CeHgO3 (space group R32), neutral Hg vacancy, 30-atom cell by r²SCAN0 (remark: doubtful: the moment doesn't fit the electron count, so bands are partly filled on this k-mesh) -> theoretical largest spacing between adjacent energy levels near the Fermi level 2.345 eV, theoretical occupied-unoccupied gap 0.000 eV, net spin magnetization integrated over the cell 1 Bohr magnetons, highest spin magnetic moment among all atomic sites 0.365 Bohr magnetons
ordered Mg0.5Zn0.5O (space group Cm), (0 1 0) face, 6.5 Å film by PBE0@PBE -> theoretical direct gap E_g,dir 4.645 eV [observed: Mg0.5Zn0.5O (alloy, P63mc): band gap = 4.5 eV (film)]